Calculations on WMo in Ama2 with PBEsol yield a lattice constant a of 4.996 Å, a b of 7.099 Å, a unit-cell edge length c of 7.101 Å, a crystal density of 14.76 g/cm³, a mean nearest-neighbour distance of 2.578 Å and a shortest W nearest-neighbor distance of 2.509 Å.

Calculations on CuBiAsCl in R3m with PBE+D3(BJ) yield a lattice constant a of 3.892 Å, a unit-cell edge length c of 24.37 Å, a crystal density of 5.965 g/cm³, a mean nearest-neighbour distance of 2.448 Å, a shortest As–neighbor distance in the first coordination shell of 2.343 Å and a longest As bond length in the first coordination shell of 2.343 Å.

Calculations on As1 Ga6 N5 in No. 155 (at p = 4.5 GPa) with rev-vdW-DF2 yield a lattice constant a of 5.763 Å, a unit-cell edge length c of 17.36 Å, a crystal density of 5.618 g/cm³, a mean nearest-neighbour distance of 1.914 Å and a first-shell ⟨d⟩ at the Ga site of 1.886 Å.

With PBE, we obtain for Al1 N3 Y2 in No. 164 (at p = 8 GPa) a lattice constant a of 3.266 Å, a unit-cell edge length c of 7.869 Å, a crystal density of 5.638 g/cm³, a mean nearest-neighbour distance of 2.269 Å and a mean distance between the yttrium site and the 6 closest atoms of 2.361 Å.

Calculations on Al8 Pd7 V6 Zn8 in No. 225 with PBE yield a lattice constant a of 12.12 Å.

With PBE, we obtain for Ge1 Hf5 N8 in No. 82 (under biaxial strain of -2.25% in the (001) plane) a lattice constant a of 7.398 Å, a unit-cell edge length c of 7.578 Å, a crystal density of 8.624 g/cm³, a mean nearest-neighbour distance of 1.983 Å, a shortest Hf–neighbor distance in the first coordination shell of 2.025 Å and a longest Hf bond length in the first coordination shell of 2.087 Å.

With PBE+D3(BJ), we obtain for Br2 Fe2 O5 Sr3 in No. 139 a lattice constant a of 3.925 Å, a unit-cell edge length c of 25.56 Å, a crystal density of 5.183 g/cm³ and a mean nearest-neighbour distance of 2.306 Å. Measurements on Br2 Fe2 O5 Sr3 (I4/mmm) find a = 3.96, c = 25.425 Å (powder XRD).

Calculations on ordered Ba₀.₂₅Sr₀.₇₅F₂ in No. 166 (under biaxial strain of -1% in the (0001) plane) with PBEsol yield a lattice constant a of 4.114 Å, a unit-cell edge length c of 41.04 Å, a crystal density of 4.573 g/cm³, a mean nearest-neighbour distance of 2.502 Å, a shortest Sr–neighbor distance in the first coordination shell of 2.485 Å and a longest Sr bond length in the first coordination shell of 2.513 Å.

Calculations on B1 P1 in No. 166 with PBE+D3(BJ) yield a lattice constant a of 3.192 Å, a unit-cell edge length c of 15.63 Å, a crystal density of 3.018 g/cm³ and a mean nearest-neighbour distance of 1.854 Å. In the lab, B1 P1 (sphalerite, F-43m) shows a density of 2.97 g/cm³ (theoretical (X-ray) density).

With r2SCAN+D3(BJ), we obtain for W2Nb2Se7Te in Pm (-3% biaxial strain in the (001) plane) a lattice constant a of 5.727 Å, a b of 3.306 Å, a unit-cell edge length c of 13.21 Å, a crystal density of 8.191 g/cm³, a mean nearest-neighbour distance of 2.548 Å and a lattice strain perpendicular to the (001) planes of 1.298 %.

With rev-vdW-DF2, we obtain for O2 Sb2 Te1 in No. 160 a lattice constant a of 3.750 Å, a unit-cell edge length c of 24.80 Å, a crystal density of 6.648 g/cm³ and a mean nearest-neighbour distance of 2.496 Å.

With PBE+U, we obtain for LiYFeF6 in Cc a lattice constant a of 5.269 Å, a b of 9.054 Å, a unit-cell edge length c of 9.833 Å and an angle between the a and c axes of the conventional cell of 90.20 deg.